Calculated properties

Q: What does r2SCAN give for Ho3HfRh4 (P4/mmm)?
A: The formation enthalpy is -1.0 eV atom⁻¹.

Task: estimate the r2SCAN result for YCu6Si2 (I4/mmm).
Answer: density ρ 7.04 g/cm^3, E_hull (compound itself excluded from the hull) 34 meV/atom, cohesive energy 4.41 eV atom⁻¹ and total density of states (TDOS) at E_F 0.28 per eV per atom

Task: estimate the r2SCAN result for the (11-1) surface of Cu3AsSe2S2 (C2).
Answer: surface energy γ 0.3 J/m^2

Q: What does r²SCAN+rVV10 give for BaMn₂O₄ (P2₁/m, no. 11)?
A: The formation enthalpy is -2.5 eV atom⁻¹.

Q: What does HSE06 with spin-orbit coupling where it matters, averaged at 300 K, over all directions give for AgIn2SbTe2 (Cm) (carriers: holes)?
A: The direction-averaged hole mass from HSE06 is 0.37 mₑ.

Q: What does r²SCAN+D3 give for SbSe₂ (C2/m, no. 12)?
A: The exfoliation energy is 22.7 meV/Å².

Task: estimate the r²SCAN+rVV10 result for Sb₂Se₂S (Pnma, no. 62).
Answer: average volume per atom 26 Å³/atom

Q: What does an estimate of Ce³⁺'s light (r²SCAN+U ΔSCF and a learned potential's force constants, scaled to measurement) give for BaHCl₃ (P2₁/m, no. 11)?
A: The estimated Ce³⁺ 5d–4f photoluminescence (PL) energy is 3.59 eV.

Task: estimate the r²SCAN+rVV10 result for a C15 ScAl₂(211) slab.
Answer: workfunction 3.9 eV

Q: What does r2SCAN give for an YbMo₆S₈(10-11) slab (R-3, no. 148)?
A: The surface energy γ is 0.6 J/m^2.

Task: estimate the r2SCAN result for a Fe₂Al₃Si(311) slab (Fd-3m, no. 227).
Answer: surface energy γ 1.7 J/m^2

Task: estimate the r2SCAN result for Mn₆Co₅Ge (Cmmm, no. 65).
Answer: elastic shear modulus 100 GPa and E-modulus 227 GPa

Task: estimate the r2SCAN result for an Ag₂MgSiS₄(110) slab (I-4, no. 82).
Answer: surface energy γ 0.6 J/m^2

Task: estimate the r2SCAN result for the (11-20) facet of NaOCN (sodium cyanate) (R3m, no. 160).
Answer: surface energy γ 0.3 J/m^2

Task: estimate the r2SCAN result for Ba₃Sr₃Sb₂N₂ (P6₃/mmc, no. 194).
Answer: magnetization M 0.0 μB/atom

Q: What does r2SCAN give for Nᵢ in Sc₆N₅ (C2/m, no. 12)?
A: The binding energy (BE) of one additional N atom is 4.35 eV, the V(host + one N atom) − V(host) is -2.0 Å3 and the change in total magnetic moment of the cell on adding one N atom is 0.00 μB.

Task: estimate the r²SCAN+rVV10 result for V_I[0] in SrInI₃ (Cmcm, no. 63).
Answer: change in total supercell magnetisation on introducing a vacancy 1 μB

Task: estimate the the study of doping limits (r²SCAN, against HSE06's band edges) result for ZnBe₂Te₃ (Cc, no. 9).
Answer: E_CBM − E_pin for n-type doping 0.87 eV, E_pin(p-type) − E_VBM -0.80 eV and larger of the doping-limit offsets E_C − E_lim(n) and E_lim(p) − E_V 0.87 eV

Q: What does HSE06+D3 give for PbHgB₄C₁₆N₁₆ (P-3m1, no. 164)?
A: The formation enthalpy is 0.4 eV atom⁻¹.

Q: What does G0W0 with spin-orbit coupling give for NaSrSnNbO6 (F-43m)?
A: The calculated band-gap energy is 5.5 eV.

Q: What does r²SCAN+rVV10 give for Ca₆HfO₈ (Fm-3m, no. 225)?
A: The magnetization M is 0.0 μB/atom.

Q: What does r²SCANh give for CuPdAsSe2 (P21/c)?
A: The magnetization M is 0.0 μB/atom.

Task: estimate the r2SCAN result for ZrNi2Al5 (I4/mmm).
Answer: density ρ 4.94 g/cm^3, E_hull (compound itself excluded from the hull) 4 meV/atom, cohesive energy 4.74 eV atom⁻¹ and total density of states (TDOS) at E_F 0.29 per eV per atom

Task: estimate the r2SCAN result for Sc₃Zr₂In₃ (Immm, no. 71).
Answer: equilibrium crystal shape (ECS) elongation 1.1, flatness of the minimum-surface-energy crystal shape 1.22, average surface energy γ_avg of the Wulff particle 1.25 J/m^2, energy of formation for a particle 5 nanometres in size -0.201 eV atom⁻¹ and sphericity of the Wulff shape 0.92